First-principles data

SnTiCaSrO<sub>6</sub> (I-4), -1.5% biaxial strain in the (100) plane by PET-OMat-S (machine-learned potential) → strain energy 5.617 meV/atom, half-trace of the in-plane stress tensor (compression negative) -4.862 GPa
Si-III by modified Tersoff (force field) → mean atomic volume 18.1 Å^3/atom [measured: volume = 18.26 Å³/atom (diffraction)]
BiNbLi<sub>2</sub>O<sub>6</sub> (R-3), +1.5% uniaxial strain along [0001] by GGA-PBE → direction-averaged hole mass m<sub>h</sub> (harmonic mean) 2.320 m0
SnSi<sub>2</sub>O<sub>6</sub> (C2), -1.5% uniaxial strain along [100] by GGA-PBE → computed lowest direct bandgap 3.420 eV
Pt2AuAg (Pmm2) by GGA-PBEsol → enthalpy of formation 0.00 eV/atom
Ga<sub>4</sub>Cl<sub>7</sub> (R-3m), at 4 GPa by r2SCAN meta-GGA → mean atomic volume 22.9 Å^3/atom
IrO<sub>2</sub>, 2D sheet, +2% biaxial strain in its plane by GGA-PBEsol → lowest optical-branch frequency at the BZ center (negative for an imaginary mode) 392.6 cm⁻¹
PtSTe, sheet by DFT-LDA (remark: doubtful) → electron work function 4.18 eV
monoclinic In<sub>2</sub>Ge<sub>2</sub>O<sub>7</sub>, +2.4% biaxial strain in the (010) plane by GGA-PBE → m<sub>e</sub>* 0.21 m0
Ni<sub>3</sub>Pt<sub>2</sub>Co<sub>4</sub>Fe<sub>5</sub> (P4mm), +3% uniaxial strain along [001], other dimensions held by GGA-PBE (remark: doubtful) → strain energy 7.210 meV/atom
FeMnCr<sub>4</sub>B<sub>4</sub> (P4/m) by GGA-PBE → density of electronic states g(E) within roughly 0.2 eV on either side of the Fermi level 0.785 states/eV per atom, degree of spin polarisation around E<sub>F</sub> 14.24 %, highest spin magnetic moment among all atomic sites 1.554 Bohr magnetons
GeSi5N8 (I-4), -0.75% uniaxial strain along [110] by GFN1-xTB (tight binding) → strain energy 0.522 meV/atom, uniaxial stress σ (positive in tension) -2.082 GPa
ordered LiBr<sub>0.5</sub>I<sub>0.5</sub> (R3m) by GGA-PBEsol → mean atomic volume 28.4 Å^3/atom
zinc-blende AlP (F-43m) by PW91 → computed lowest direct bandgap 3.217 eV [measured: smallest direct gap = 3.62 eV (experimental value from Madelung's handbook)]
calcite-type GaBO<sub>3</sub> by PW91 → computed E<sub>gap</sub> 3.71 eV
PtSn<sub>2</sub>ZrSe<sub>8</sub>, 2D sheet, +2.25% biaxial strain in its plane by PBE0@PBE → computed E<sub>gap</sub> 1.62 eV